Computed values

Experimentally, unstrained ZnSe (F-43m) has a volume of 22.55 Å³/atom (diffraction). According to PBEsol, zinc-blende ZnSe (F-43m, cubic) (+2% biaxial strain in the (001) plane) has a mean atomic volume of 22.7 Å³ per atom. According to r2SCAN+D3(BJ), CuSn₃O₄ (P4mm, tetragonal) (+1.6% biaxial strain in the (001) plane) has a mean atomic volume of 16.6 Å³ per atom. At the MACE-MPA-0 (machine-learned potential) level, Co₃NiSi₈ (R-3m, rhombohedral) shows a mean atomic volume of 13.1 Å³ per atom. According to PET-OMat-S (machine-learned potential), Cs2InBiBrCl5 (I4mm) (-2.25% uniaxial strain along [001]) has a mean atomic volume of 38.7 Å³ per atom. At the PBE level, SrPbTi₂O₆ (P4/mmm, tetragonal) (P4/mmm order with 33% unlike pairs) shows a mean atomic volume of 12.4 Å³ per atom. At the PBEsol level, SnSi₄C₃Ge₂ (P3m1, trigonal) (at 5 GPa) shows a mean atomic volume of 14.7 Å³ per atom. According to PET-MAD-S 1.6+D3(BJ) (machine-learned potential), Al₃Ga₃WO₁₂ (R3, rhombohedral) has a mean atomic volume of 9.4 Å³ per atom. In the lab, CsPb2Cl5 (I4/mcm) at ambient pressure shows a volume of 30.19 Å³/atom (223 K, diffraction). At the SevenNet-0+D3(BJ) (machine-learned potential) level, tetragonal CsPb₂Cl₅ (I4/mcm, tetragonal) (at 1 GPa) shows a mean atomic volume of 28.9 Å³ per atom. At the r2SCAN level, CuMnSb (I-4m2, tetragonal) shows a mean atomic volume of 18.8 Å³ per atom. At the LDA level, ordered In₀.₅Al₀.₅Sb (P3m1, trigonal) shows a mean atomic volume of 31.3 Å³ per atom. According to r2SCAN, Cs2PbCdBr6 (P4/mmm) has a mean atomic volume of 38.1 Å³ per atom. Measurements on unstrained CuO (C2/c) find a volume of 10.13 Å³/atom (diffraction). According to PBE, CuO (P42/mmc) (+1.5% biaxial strain in the (001) plane) has a mean atomic volume of 11.5 Å³ per atom. According to AM05, ordered CuCd₀.₅Zn₀.₅O₂ (P4/mmm, tetragonal) has a mean atomic volume of 10.4 Å³ per atom. At the PBEsol level, PtNiGeSi (Pm, monoclinic) shows a mean atomic volume of 13.9 Å³ per atom. As measured, Bi2Se3 (R-3m) has a volume of 28.38 Å³/atom (diffraction). At the PET-OMat-S+D3(BJ) (machine-learned potential) level, rhombohedral bismuth triselenide shows a mean atomic volume of 28.3 Å³ per atom. According to MACE-MPA-0+D3(BJ) (machine-learned potential), ordered Cd₀.₂₅Zn₀.₇₅O (R3m, rhombohedral) (+1.5% biaxial strain in the (0001) plane) has a mean atomic volume of 13.4 Å³ per atom. According to r2SCAN, CSi₇ (Pm, monoclinic) has a mean atomic volume of 17.3 Å³ per atom. According to PBE, ScPb2SbO6 (Imm2) has a mean atomic volume of 13.9 Å³ per atom. According to PBEsol, AgCuCl2 (R3m) (at 3 GPa) has a mean atomic volume of 20.1 Å³ per atom. According to LDA, VMoN₂ (P-6m2, hexagonal) (+2% biaxial strain in the (0001) plane) has a mean atomic volume of 9.3 Å³ per atom. According to SevenNet-l3i5 (machine-learned potential), InGa5N6 (Cm) (-1% biaxial strain in the (001) plane) has a mean atomic volume of 12.3 Å³ per atom. At the PBE level, Mn₂PI (Cm, monoclinic) shows a mean atomic volume of 20.5 Å³ per atom. At the r2SCAN level, GeSn5N8 (F-43m) (-1.5% uniaxial strain along [001]) shows a mean atomic volume of 12.6 Å³ per atom. At the r2SCAN level, Ba₃PBi (P-6m2, hexagonal) shows a mean atomic volume of 49.7 Å³ per atom.